First-principles data

With r2SCAN, we obtain for CeNi2P2 (I4/mmm) (+1.6% biaxial strain in the (100) plane, other dimensions held) (remark: doubtful: the average over energy may be far from the value at the Fermi level itself, and can even change the other way) a density of electronic states g(E) within roughly 0.2 eV on either side of the Fermi level of 1.038 states/eV per atom. Calculations on TeSeO₄ (P-1) with rev-vdW-DF2 (remark: doubtful) yield a CBM effective mass of 1.66 m_e. Calculations on Zr₄RhPdP₂ (Pm) with PET-OMat-S (machine-learned potential) yield a heat of formation of -1.0 eV atom⁻¹. With EAM (force field), we obtain for Fe2PdNi5 (Pbam) (-1% biaxial strain in the (001) plane) a strain energy of 1.007 meV atom⁻¹ and a half-trace of the in-plane stress tensor (compression negative) of -1.434 GPa. Calculations on Mg3ZnIn2P2N8 (P1) (on the lattice of Mg3ZnGa2P2N8) with HSE06+BSE yield a RI at 589 nm (incl. excitons) of 2.198. With rVV10, we obtain for Ge₆H₁₆O₄P₂ (P-1) a heat of formation of -0.3 eV atom⁻¹. With r2SCANh, we obtain for CsCl-type strontium monoxide (at 5 GPa) a theoretical band gap E_g of 4.1 eV. Experimentally, SrO (NaCl type, Fm-3m) at ambient pressure has a band gap of 6.0 eV (approximate). Calculations on C₁₀H₁₈ (P2₁/c) (at 2 GPa) with SCC-DFTB+LJ (tight binding) yield a CBM effective mass of 1.81 m_e. With r2SCAN+SOC, we obtain for B2 TiAu (Pm-3m) (at 7.5 GPa) a density of electronic states g(E) within roughly 0.2 eV on either side of the Fermi level of 0.782 states/eV per atom, a maximum local spin moment of 0.793 Bohr magnetons and a maximum magnitude of the site-projected orbital moment of 0.028 Bohr magnetons. In experiments on TiAu (Pmma), the ordered moment is 0.15 μB (for Ti, at 2 K, by neutron diffraction, on a polycrystal). Calculations on CaPb₂S₃ (P-3m1) with PBEsol yield a bulk modulus B_0 of 61 GPa. Calculations on Al2In4SbPAs4 (Cm) with r2SCAN yield an average volume per atom of 27 Å³/atom. With PBEsol, we obtain for Ca₂Cu₂BiSb (P-4m2) a heat of formation of -0.6 eV atom⁻¹. With GW (G0W0@LDA), we obtain for cubic caesium lead chloride (Pm-3m) (under biaxial strain of -3% in the (001) plane, other dimensions fixed) a theoretical band gap E_g of 2.6 eV. With WC, we obtain for Sc4Co2NiZn (R-3m) (+4.5% uniaxial strain along [1-100], other dimensions held) a density of electronic states g(E) within roughly 0.2 eV on either side of the Fermi level of 0.745 states/eV per atom. With HSE06, we obtain for YRh3Si2 (P6/mmm) a density of electronic states g(E) within roughly 0.2 eV on either side of the Fermi level of 0.203 states/eV per atom. Calculations on SnGe₂C₃Si₂ (P1) (biaxially strained by +1.2% in the (001) plane) with PET-OMat-S (machine-learned potential) yield an average volume per atom of 15 Å³/atom. With HSE06, we obtain for Rb₂TiClBr₅ (I4mm) (at the lattice parameters of Rb₂ZrClBr₅) an average nearest-neighbor distance of 2.762 Å and an average Ti-site bond length (6 nearest neighbors) of 2.483 Å. Calculations on NaSr₃Ta₂O₉ (P-3m1) with HSE06 yield a theoretical band gap E_g of 0.0 eV. Calculations on corundum-type Mg₄Ta₂O₉ (P-3c1 atomic arrangement with 50% mixed pairs) with HSE06 yield a theoretical band gap E_g of 5.9 eV. With PBEsol, we obtain for PtHgF₆ (R-3) (-0.8% uniaxial deformation along [0001]) a theoretical band gap E_g of 1.8 eV. Calculations on Au₂SnSb (P4/mmm) (+1.6% strain along [110], no Poisson relaxation) with MS-PBEl yield a density of electronic states g(E) within roughly 0.2 eV on either side of the Fermi level of 0.440 states/eV per atom, a mean carrier speed at the Fermi energy of 11.58 10⁵ m/s, a strain energy of 3.189 meV atom⁻¹ and a uniaxial stress (tension positive) of 2.778 GPa. Calculations on cinnabar-type mercury(II) selenide with TASK yield a CBM effective mass of 0.41 m_e. As measured, HgSe (F-43m) has an electron mass of 0.03 m_e (density-of-states). With SevenNet-l3i5 (machine-learned potential), we obtain for AgNi7 (R-3m) a modulus of rigidity (Hill average) of 61.13 GPa, a polycrystalline Young's modulus (Hill) of 164.6 GPa, an elastic modulus C11 of 298.6 GPa, an elastic modulus C12 of 142.0 GPa, an elastic modulus C13 of 107.8 GPa and an elastic modulus C33 of 294.0 GPa. Calculations on TaMoS₂Se₂ (R3m) with optB88-vdW (remark: doubtful: it includes the strain energy of another functional's geometry) yield a heat of formation of -1.0 eV atom⁻¹.